Calculated properties

Within DFT (PBEsol), wurtzite-stannite Ag<sub>2</sub>ZnSiS<sub>4</sub> (+1% (001) biaxial strain) (remark: without LO-TO splitting) is found to have a highest Γ-point phonon frequency of 514 cm⁻¹.
In<sub>4</sub>AlP<sub>3</sub>Sb<sub>2</sub> (space group Imm2) (at 2 GPa) was studied in DFT (r2SCAN) (remark: without LO-TO splitting), where its highest Γ-point phonon frequency equals 375 cm⁻¹.
Within DFT (PBEsol), nickel monosilicide (NiSi) (space group P6<sub>3</sub>/mmc) (remark: without LO-TO splitting) is found to have a highest Γ-point phonon frequency of 366 cm⁻¹. Measurements on NiSi (Pnma) find a highest zone-centre phonon of 398 cm⁻¹ (film, Raman scattering at room temperature).
Within DFT (r2SCAN), SnSi7 (space group Cm) (+1.6% biaxial strain in the (001) plane, other dimensions held) (remark: without LO-TO splitting) is found to have a highest Γ-point phonon frequency of 488 cm⁻¹.
Within DFT (PBEsol), BaSr<sub>2</sub>Bi<sub>2</sub> (space group P-3m1) (fixed BaSr<sub>2</sub>Sb<sub>2</sub> cell) (remark: without LO-TO splitting) is found to have a highest Γ-point phonon frequency of 127 cm⁻¹.
CaY<sub>2</sub>GeO<sub>6</sub> (space group R-3) was studied in DFT (PBEsol) (remark: without LO-TO splitting), where its highest Γ-point phonon frequency equals 662 cm⁻¹.
Within PET-MAD-S 1.6+D3(BJ) (machine-learned potential), Mg<sub>2</sub>CdZn<sub>2</sub>S<sub>5</sub> (space group I-4m2) (remark: without LO-TO splitting) is found to have a highest Γ-point phonon frequency of 424 cm⁻¹.
Ti3InN (space group Pm-3m) was studied in HISS (remark: without LO-TO splitting), where its highest Γ-point phonon frequency equals 593 cm⁻¹.
Within DFT (r2SCAN), In4As3Sb (space group R3m) (-1.5% biaxial strain in the (0001) plane) (remark: without LO-TO splitting) is found to have a highest Γ-point phonon frequency of 223 cm⁻¹.
TiSi<sub>4</sub>C<sub>5</sub> (space group I-4) was studied in GFN1-xTB (tight binding) (remark: without LO-TO splitting), where its highest Γ-point phonon frequency equals 737 cm⁻¹.
anti-CdI2-type dititanium oxide was studied in hybrid DFT (HSE06) (remark: without LO-TO splitting), where its highest Γ-point phonon frequency equals 505 cm⁻¹.
Within PET-OMat-S (machine-learned potential), CaIrAl<sub>3</sub> (space group I4mm) (remark: without LO-TO splitting) is found to have a highest Γ-point phonon frequency of 341 cm⁻¹.
Cd<sub>5</sub>ZnS<sub>4</sub>Se<sub>2</sub> (space group P3m1) was studied in PET-OMAD-S+D3(BJ) (machine-learned potential) (remark: without LO-TO splitting), where its highest Γ-point phonon frequency equals 326 cm⁻¹.
Within PET-MAD-S 1.6 (machine-learned potential), Ag<sub>3</sub>Cu (space group I4/mmm) (remark: without LO-TO splitting) is found to have a highest Γ-point phonon frequency of 179 cm⁻¹.
Within r2SCAN+D3(BJ), CdSb<sub>2</sub> (space group P4<sub>3</sub>2<sub>1</sub>2) (remark: without LO-TO splitting) is found to have a highest Γ-point phonon frequency of 187 cm⁻¹.
Sc6AlGaSi4 (space group C2/m) (+0.8% biaxial strain in the (001) plane) was studied in PET-OMAD-S (machine-learned potential) (remark: without LO-TO splitting), where its highest Γ-point phonon frequency equals 379 cm⁻¹.
CaGaN (space group P4/nmm) was studied in PET-OMAD-S (machine-learned potential) (remark: without LO-TO splitting), where its highest Γ-point phonon frequency equals 702 cm⁻¹.
Within GFN1-xTB (tight binding), titanium diselenide (TiSe<sub>2</sub>) (space group Pbcn) (-2.4% (001) biaxial strain) (remark: doubtful: it relaxed to a cell whose proportions differ from the given one's by over 8%; without LO-TO splitting) is found to have a highest Γ-point phonon frequency of 272 cm⁻¹.
Li<sub>2</sub>LaAgI<sub>6</sub> (space group P-3m1) was studied in DFT (r2SCAN) (remark: without LO-TO splitting), where its highest Γ-point phonon frequency equals 312 cm⁻¹.
ZnCd<sub>2</sub>S<sub>2</sub>Se (space group P1) was studied in Stillinger-Weber (force field) (remark: without LO-TO splitting), where its highest Γ-point phonon frequency equals 434 cm⁻¹.
Within DFT (PBEsol), FeSi-type RuSi (space group P213) (+1.5% uniaxial strain along [001]) (remark: without LO-TO splitting) is found to have a highest Γ-point phonon frequency of 447 cm⁻¹.
B2 TiRu (uniaxial strain ∥ [111]: -4.5%, transverse dimensions constant) was studied in DFT (r2SCAN) (remark: without LO-TO splitting), where its highest Γ-point phonon frequency equals 272 cm⁻¹.
K<sub>2</sub>NaVO<sub>8</sub> (space group I-42m) was studied in DFT (r2SCAN) (remark: without LO-TO splitting), where its highest Γ-point phonon frequency equals 958 cm⁻¹.
CsAcSeTe (space group R3m) (-0.8% [0001] uniaxial strain) was studied in hybrid DFT (HSE06) (remark: without LO-TO splitting), where its highest Γ-point phonon frequency equals 130 cm⁻¹.
Within BEEF-vdW, Cu<sub>2</sub>In<sub>3</sub> (space group P-3m1) (remark: without LO-TO splitting) is found to have a highest Γ-point phonon frequency of 142 cm⁻¹.
Within DFT (PBEsol), NbNi<sub>2</sub> (space group Cmcm) (+1.6% equibiaxial strain in (001), other strain components zero) (remark: without LO-TO splitting) is found to have a highest Γ-point phonon frequency of 230 cm⁻¹.
Within DFT (PBEsol), Sr2Ag2AsPO8 (space group Amm2) (+2% uniaxial strain along [010], other dimensions held) (remark: without LO-TO splitting) is found to have a highest Γ-point phonon frequency of 973 cm⁻¹.
TiMoTe<sub>4</sub> (space group P-6m2) was studied in r2SCAN+rVV10 (remark: without LO-TO splitting), where its highest Γ-point phonon frequency equals 293 cm⁻¹.
CdZnHg<sub>2</sub>STe<sub>3</sub> (space group Amm2) (-1.6% (001) biaxial strain) was studied in PET-OMat-S (machine-learned potential) (remark: without LO-TO splitting), where its highest Γ-point phonon frequency equals 217 cm⁻¹.
Within HSE06+D3(BJ), C<sub>6</sub>Br<sub>4</sub>O<sub>6</sub>Ru<sub>2</sub> (space group C2/m) (at 1 GPa) (remark: without LO-TO splitting) is found to have a highest Γ-point phonon frequency of 2244 cm⁻¹.
Within WC, Ga<sub>2</sub>AlP<sub>2</sub>As (space group I-4m2) (remark: without LO-TO splitting) is found to have a highest Γ-point phonon frequency of 432 cm⁻¹.
Within DFT (PBEsol), Ga<sub>4</sub>BP<sub>4</sub>Sb (space group R3m) (at 9 GPa) (remark: without LO-TO splitting) is found to have a highest Γ-point phonon frequency of 578 cm⁻¹.